{"formula": "Ga4AlAs3Sb2", "sg": "Cm, #8", "xc": "SevenNet-l3i5 (machine-learned potential)", "bulk modulus [GPa]": 52}
{"formula": "VFe2Al", "sg": "Fm-3m", "xc": "MACE-MPA-0 (machine-learned potential)", "longitudinal speed of sound in a polycrystal [km/s]": 7.660, "transverse speed of sound in a polycrystal [km/s]": 4.394, "elastic Debye temperature [K]": 639.6}
{"formula": "YHfRu2", "sg": "P4/mmm, #123", "case": "-1.2% biaxial strain in the (001) plane", "xc": "MACE-MPA-0 (machine-learned potential)", "energy relative to the unstrained cell [meV/atom]": 5.494, "mean in-plane stress, positive in tension [GPa]": -4.016}
{"formula": "YSc2InN4", "sg": "Pmm2, #25", "case": "+2% biaxial strain in the (001) plane", "xc": "AM05", "computed band gap [eV]": 0.61}
{"formula": "GeSe2", "sg": "P3221", "xc": "HSE06", "computed smallest direct gap [eV]": 1.905, "observed": "GeSe2 (P21/c): band gap = 2.5 eV (crystalline)"}
{"formula": "LaYRu6Sn4", "sg": "P6/mmm, #191", "xc": "PBE", "lattice constant a [Å]": 5.775, "lattice constant c [Å]": 8.335, "density [g/cm³]": 9.031, "mean distance to the nearest neighbour [Å]": 2.777}
{"formula": "InGa5As5Sb", "sg": "P3m1, #156", "case": "-1.2% biaxial strain in the (0001) plane", "xc": "r2SCAN", "energy relative to the unstrained cell [meV/atom]": 3.639, "mean in-plane stress, positive in tension [GPa]": -1.907}
{"formula": "MgAg2", "sg": "Cmcm", "case": "at 4 GPa", "xc": "PBEsol", "volume [Å³ per atom]": 16.5}
{"formula": "cubic perovskite potassium cadmium trifluoride", "xc": "HSE06@PBE", "computed band gap [eV]": 5.03}
{"formula": "Ta2VC3", "sg": "C2/c, #15", "xc": "LDA", "remark": "doubtful: it includes the strain energy of another functional's geometry", "formation energy [eV per atom]": -0.63}
{"formula": "Nb2S2SeTe", "sg": "P3m1, #156", "xc": "PBE+D3(BJ)", "formation energy [eV per atom]": -0.91}
{"formula": "CoInSn2", "sg": "P-6m2, #187", "xc": "r2SCAN+rVV10", "remark": "doubtful", "density of states within about 0.2 eV of the Fermi level [states/eV per atom]": 0.671}
{"formula": "magnesium metasilicate", "sg": "C2/m, #12", "case": "+1.5% biaxial strain in the (100) plane", "xc": "MACE-MPA-0 (machine-learned potential)", "energy relative to the unstrained cell [meV/atom]": 4.506, "mean in-plane stress, positive in tension [GPa]": 4.552}
{"formula": "Ta3NbO10", "sg": "Pm, #6", "case": "-3.6% biaxial strain in the (010) plane, other dimensions held", "xc": "HSE06@PBE", "computed band gap [eV]": 3.97}
{"formula": "TaNb3P4", "sg": "Cc", "case": "Cc order with 50% unlike pairs", "xc": "r2SCAN", "density [g/cm³]": 7.626, "mean distance to the nearest neighbour [Å]": 2.534, "lattice constant a [Å]": 9.429, "lattice constant b [Å]": 9.429, "lattice constant c [Å]": 6.185, "β of the conventional cell [°]": 112.4}
{"formula": "yttrium orthotantalate", "sg": "P21, #4", "case": "-1% biaxial strain in the (001) plane", "xc": "HSE06@PBE", "computed band gap [eV]": 5.09, "observed": "YTaO4 (phase not stated): optical gap = 5.1 eV (undoped, absorption and luminescence spectra)"}
{"formula": "Cu3Au-type MnZn3", "xc": "LDA (VWN)", "remark": "not the ground state", "density of states within about 0.2 eV of the Fermi level [states/eV per atom]": 0.601, "mean Fermi velocity [10⁵ m/s]": 4.650, "spin polarisation near the Fermi level [%]": -24.57, "largest spin moment on one atom [μB]": 2.704, "observed": "MnZn3 (α): ordered moment = 2.5 μB (for Mn, neutron diffraction)"}
{"formula": "SnSSe", "case": "ultrathin sheet", "xc": "HSE06", "computed band gap [eV]": 1.70}
{"formula": "WMoO6", "sg": "Amm2, #38", "case": "+3% uniaxial strain along [010]", "xc": "LDA", "volume [Å³ per atom]": 13.8}
{"formula": "ThOs2Si2", "sg": "I4/mmm", "case": "+3% uniaxial strain along [001]", "xc": "r2SCAN", "volume [Å³ per atom]": 17.7}
{"formula": "Ga2NP", "sg": "P3m1, #156", "case": "at 5 GPa", "xc": "PBEsol", "volume [Å³ per atom]": 14.9}
{"formula": "Mg6SSe4Te", "sg": "P3m1", "xc": "MACE-MPA-0 (machine-learned potential)", "formation energy [eV per atom]": -1.21}
{"formula": "Sc2Se2Te", "case": "ultrathin sheet", "xc": "PBE+SOC", "electron effective mass [electron masses]": 0.74}
{"formula": "Cd2SeS", "sg": "Pmn21", "case": "+0.5% biaxial strain in the (001) plane", "xc": "r2SCAN", "electron effective mass [electron masses]": 0.12}
{"formula": "W2Al3", "sg": "Fmmm", "xc": "SCAN", "density of states within about 0.2 eV of the Fermi level [states/eV per atom]": 0.458}
{"formula": "hexagonal LiO", "sg": "P63/mmc", "xc": "r2SCAN", "volume [Å³ per atom]": 8.2, "observed": "volume = 8.47 Å³/atom (diffraction)"}
{"formula": "TaMo3S5Se3", "sg": "P3m1, #156", "case": "+1% biaxial strain in the (0001) plane", "xc": "r2SCAN+D3(BJ)", "magnetic moment [μB per atom]": 0.06}
{"formula": "InGaN2", "sg": "P3m1, #156", "case": "at 4 GPa", "xc": "r2SCAN", "volume [Å³ per atom]": 13.2}
{"formula": "h-boron nitride", "sg": "P63/mmc, #194", "case": "+1.5% biaxial strain in the (0001) plane, other dimensions held", "xc": "GW (G0W0@PBE)", "computed band gap [eV]": 4.69, "observed": "unstrained BN (hexagonal, P63/mmc): band gap = 6.0 eV"}
{"formula": "BaCaTi2O6", "sg": "Fm-3m, #225", "case": "+0.75% biaxial strain in the (111) plane", "xc": "r2SCAN+SOC", "remark": "doubtful: the result may have an error that comes from the set-up or the analysis", "hole mass (harmonic mean over directions) [m_e]": 1.239}
{"formula": "PbCaO2", "sg": "Pmma, #51", "xc": "MACE-MPA-0 (machine-learned potential)", "formation energy [eV per atom]": -2.04}
{"formula": "bismuth antimonide", "sg": "R3m, #160", "case": "+3% uniaxial strain along [0001]", "xc": "MACE-MPA-0 (machine-learned potential)", "remark": "doubtful: it relaxed to a cell whose proportions differ from the given one's by over 8%", "volume [Å³ per atom]": 35.2}